Ge2SeTe (space group Cm), Cm order with 39% unlike pairs by GLLB-SC => computed bandgap energy 0.53 eV
ordered Ge0.5Si0.5O2 (space group Cmmm) by GGA-PBEsol => computed bandgap energy 3.05 eV
RuIr2NbO8 (space group Cmm2) by optB88-vdW => computed bandgap energy 0.00 eV
Zn3STe2 (space group C222), +1.2% biaxial strain in the (001) plane by HSE06@PBE => computed bandgap energy 1.99 eV
cubic ZrO2 (space group Fm-3m), at 9 GPa by GGA-PBEsol => computed bandgap energy 3.42 eV [measured: ZrO2 (cubic fluorite, Fm-3m) at ambient pressure: band gap = 5.8 eV (indirect)]
HfZrC2O8 (space group I-4m2) by HSE06@PBE => computed bandgap energy 6.49 eV
Al4AsP3 (space group P-43m) by GGA-PBEsol => computed bandgap energy 1.15 eV
RhCuAl2 (space group Fm-3m), +2.25% shear strain between [001] and [110] by GGA-PBE => computed bandgap energy 0.00 eV
ordered Ga0.2Al0.8Sb (space group I-4) by AM05 => computed bandgap energy 1.02 eV [measured: Ga0.2Al0.8Sb (alloy, F-43m): band gap = 1.49 eV (300 K, cast ingot, p-type 8.6e17 to 2.8e18 cm-3, optical)]
MoPtS4, sheet by HSE => computed bandgap energy 0.00 eV
ordered Ge1.5Si1.5N4 (space group C2), +1% uniaxial strain along [100] by PBEsol+D3(BJ) => computed bandgap energy 2.78 eV
In2GaAlN4 (space group P3m1), -2.4% uniaxial strain along [0001] by PBE0@PBE => computed bandgap energy 2.27 eV
Si2N2O (space group Imm2) by HSE => computed bandgap energy 6.23 eV
In2AlGaO6 (space group Cm), +0.8% biaxial strain in the (001) plane by HSE06@PBE => computed bandgap energy 3.33 eV
ordered Mg0.25Zn0.75O (space group Pm), at 4 GPa by WC => computed bandgap energy 1.23 eV [measured: Mg0.25Zn0.75O (alloy, P63mc): band gap = 3.83 eV (film, optical absorption)]
Mg6WSeO12 (space group R-3) by r²SCAN => computed bandgap energy 3.50 eV
molybdenum mononitride (MoN) (space group P6_3/mmc), +2% biaxial strain in the (0001) plane by GGA-PBEsol => computed bandgap energy 0.00 eV [measured: unstrained MoN (P63mc): band gap = 0 eV (a metal, no gap)]
Li6SnWS8 (space group P-42m) by GGA-PBE (remark: doubtful: the gap is so narrow that the bands may be crossed or inverted) => computed bandgap energy 0.11 eV
Zn2Ge2AsP3 (space group C2), at 1.5 GPa by HSE06@PBE => computed bandgap energy 1.79 eV
CoFe (space group Cmmm), +0.75% uniaxial strain along [001] by rSCAN => computed bandgap energy 0.00 eV [measured: unstrained CoFe (phase not stated): band gap = 0 eV (metallic, no gap)]
Ga2Al2SbAs3 (space group R3m), +4.5% biaxial strain in the (11-20) plane by DFT-LDA => computed bandgap energy 0.00 eV
Y2GeSiO7 (space group Cm) by LAK => computed bandgap energy 4.97 eV
Al8AsPSb6 (space group Amm2), +1.8% shear strain between [001] and [100] by HSE => computed bandgap energy 1.39 eV
cinnabar-type mercury(II) telluride by PBE0@PBE => computed bandgap energy 1.71 eV [measured: HgTe (F-43m): band gap = 0 eV (a semimetal, at an unstated temperature)]
copper aluminum dioxide (CuAlO2) (space group R-3m) by GGA-PBE => computed bandgap energy 0.48 eV
Pb2NbTiO6 (space group P4/mmm), +3% uniaxial strain along [110] by r²SCAN => computed bandgap energy 0.00 eV
VMo2GeSi5 (space group Cm) by r²SCAN => computed bandgap energy 0.00 eV
lanthanum orthoniobate (LaNbO4) (space group P-4m2) by PBE0 => computed bandgap energy 3.52 eV [measured: LaNbO4 (C2/c): optical gap = 4.35 eV (from a fit that allows for excitons, at an unstated temperature, by diffuse reflectance, on a powder)]
WHfSSe3 (space group P3m1) by rev-vdW-DF2 => computed bandgap energy 0.00 eV
VSn2S3Se3 (space group P3m1) by GGA-PBE => computed bandgap energy 0.00 eV
In2TiMoO6 (space group P4/mmm), on the lattice of Li2TiMoO6 by r²SCAN => computed bandgap energy 0.00 eV
SiPb (space group P6_3mc) by GGA-PBEsol => computed bandgap energy 0.00 eV